First-principles data

MgZr2Mo (P4/mmm), +2.25% uniaxial strain along [001] / MN12-SX / electronic DOS in a window of about ±0.2 eV centered on the Fermi energy 0.741 states/eV per atom / average Fermi velocity 3.911 10⁵ m/s
LaSc3As4Se4 (Pm) / DFT-HSE06 / V/N 21 Å³ per atom
gamma-MoC (P-6m2) / DFT-PBEsol / heat of formation -0.2 eV/atom; vs experimental value: formation enthalpy = -8.4 kJ/mol (simple hexagonal, 298 K)
Au3Ni4In2 (C2/m) / SevenNet-l3i5 (machine-learned potential) / bulk modulus 150 GPa
Lu5Se4S (I4/mmm) / DFT-HSE06 / electronic DOS in a window of about ±0.2 eV centered on the Fermi energy 0.313 states/eV per atom
SiGeS4 (I-4), -3% biaxial strain in the (100) plane, other dimensions held / HSE06+BSE / Eb (lowest direct exciton) 0.458 eV / lowest bright exciton energy 3.428 eV / n at 589 nm including e–h interaction 2.545
ZnTe (P63mc), initial structure: P63mc, variant 2 / PBE0@PBE / theoretical band-gap energy 2.8 eV; vs experimental value: ZnTe (F-43m): band gap = 2.3 eV (300 K)
Sr3RuO6 (R-3) / MS-PBEl / spin polarization near EF 97.52 % / largest local magnetic moment (spin contribution) 1.448 μ_B
tetragonal perovskite SrZrO3, at p = 3 GPa / DFT-r2SCAN / lattice parameter a 5.736 Å / unit-cell parameter c 8.331 Å / crystal density 5.496 g/cm^3 / mean distance to the closest neighbouring atom 2.186 Å / d_min(Zr–first shell) 2.083 Å / maximum first-shell Zr–neighbour separation r_max 2.084 Å; vs experimental value: SrZrO3 (tetragonal perovskite, I4/mcm) at ambient pressure: density = 5.3 g/cm³ (1173 K, theoretical density); SrZrO3 (tetragonal, I4/mcm) at ambient pressure: a = 5.85, c = 8.295 Å (high-temperature form, above 900 C)
TaCoSe5 (Cmcm), uniaxially strained by +0.75% along [100] / r2SCAN+rVV10 / electronic DOS in a window of about ±0.4 eV centered on the Fermi energy 0.577 states/eV per atom / ΔE vs. the undeformed cell 0.415 meV/atom / uniaxial normal stress (compression negative) 0.875 GPa
PbSnS3 (Cmcm) / DFT-r2SCAN / bulk modulus 43 GPa
SiO2 (P6222) / MACE-MPA-0+D3(BJ) (machine-learned potential) / V/N 14 Å³ per atom; vs experimental value: volume = 13.23 Å³/atom (diffraction)
MnAu5 (Pmmn), NSP calculation / DFT-PBEsol (remark: doubtful: it relaxed to a cell whose proportions differ from the given one's by over 8%) / electronic DOS in a window of about ±0.4 eV centered on the Fermi energy 1.369 states/eV per atom / ΔE vs. FM start 1912 meV per Mn atom
SrHg2Sn2 (P21/m) / DFT-PBEsol / V/N 28 Å³ per atom
hexagonal HfB2, uniaxially strained by +3% along [0001] / AM05 / electronic DOS in a window of about ±0.2 eV centered on the Fermi energy 0.100 states/eV per atom / ΔE vs. the undeformed cell 11.78 meV/atom / uniaxial normal stress (compression negative) 12.87 GPa
Sr2GeS3 (C2/c), lattice fixed to that of Sr2SnS3 / DFT-HSE06 / effective mass of electrons 0.71 mₑ
Sr6In2O (Fm-3m) / r2SCAN+rVV10 / electronic DOS in a window of about ±0.2 eV centered on the Fermi energy 1.122 states/eV per atom
Ba5BiSbO2 (Cm) / DFT-PBEsol / heat of formation -1.7 eV/atom
Y2WMoGe2C (Cm), +1.5% uniaxial strain along [001] / DFT-r2SCAN / V/N 18 Å³ per atom
NbFe2Pd8 (C2/m) / DFT-PBEsol / electronic DOS in a window of about ±0.4 eV centered on the Fermi energy 0.794 states/eV per atom / spin polarization near EF -36.62 % / largest local magnetic moment (spin contribution) 3.110 μ_B
Mn7Ni (Pmmm), under biaxial strain of +1.5% in the (001) plane / MEAM (force field) / V/N 12 Å³ per atom
ReMoVSe5Te (Cm), +5.4% shear strain between [010] and [100] / r2SCAN+D3(BJ) / ΔE vs. the undeformed cell 5.314 meV/atom / shearing stress 1.485 GPa
GeSi5 (P-3m1), uniaxially strained by -2% along [0001] / GFN1-xTB (tight binding) (remark: doubtful: the gap is so narrow that the bands may be inverted) / hole eff. mass (directional harmonic avg.) 0.242 mₑ
AgFe2SbTe4 (Aem2), +1.2% biaxial strain in the (001) plane / DFT-r2SCAN (remark: doubtful: it relaxed to a cell whose proportions differ from the given one's by over 8%) / V/N 32 Å³ per atom
Cs3ClBr2 (P-3m1) / GW (G₀W₀@HSE06) / theoretical band-gap energy 7.4 eV
C10H6Cl6N2O2 (P-1) / DFT (LDA) / effective mass of electrons 1.35 mₑ
Sn2Se3Te (P-6m2), on the lattice of Ti2Se3Te / rev-vdW-DF2 / theoretical band-gap energy 0.0 eV
SiGeO4 (I-4), +3.6% [100]/[001] shear strain / HSE06+BSE / Eb (lowest direct exciton) 1.472 eV / n at 589 nm including e–h interaction 1.643
Ca2Al2SiGeO8F2 (C2) / MS1 / theoretical band-gap energy 5.3 eV
Ti8Ir (I4/mmm) / DFT-r2SCAN / crystal density 6.430 g/cm^3 / mean distance to the closest neighbouring atom 2.727 Å / lattice parameter a 9.848 Å / unit-cell parameter c 3.063 Å / average nearest-neighbor distance at the 8-coordinate Ti site 2.792 Å
AlB2-type CrB2 (P6/mmm), -1% biaxial strain in the (0001) plane / DFT-PBEsol / electronic DOS in a window of about ±0.2 eV centered on the Fermi energy 0.760 states/eV per atom / average Fermi velocity 2.839 10⁵ m/s / spin polarization near EF 51.16 % / largest local magnetic moment (spin contribution) 0.707 μ_B / ΔE vs. the undeformed cell 1.736 meV/atom / direction-averaged in-plane stress σip (positive for tension) -5.190 GPa; vs experimental value: unstrained CrB2 (hexagonal C32 (AlB2-type), P6/mmm): ordered moment = 0.5 μB (single crystal, for Cr, neutron scattering)
TiTa2MoO6 (R3) / DFT-r2SCAN / electronic DOS in a window of about ±0.2 eV centered on the Fermi energy 0.234 states/eV per atom / spin polarization near EF 87.72 % / largest local magnetic moment (spin contribution) 0.912 μ_B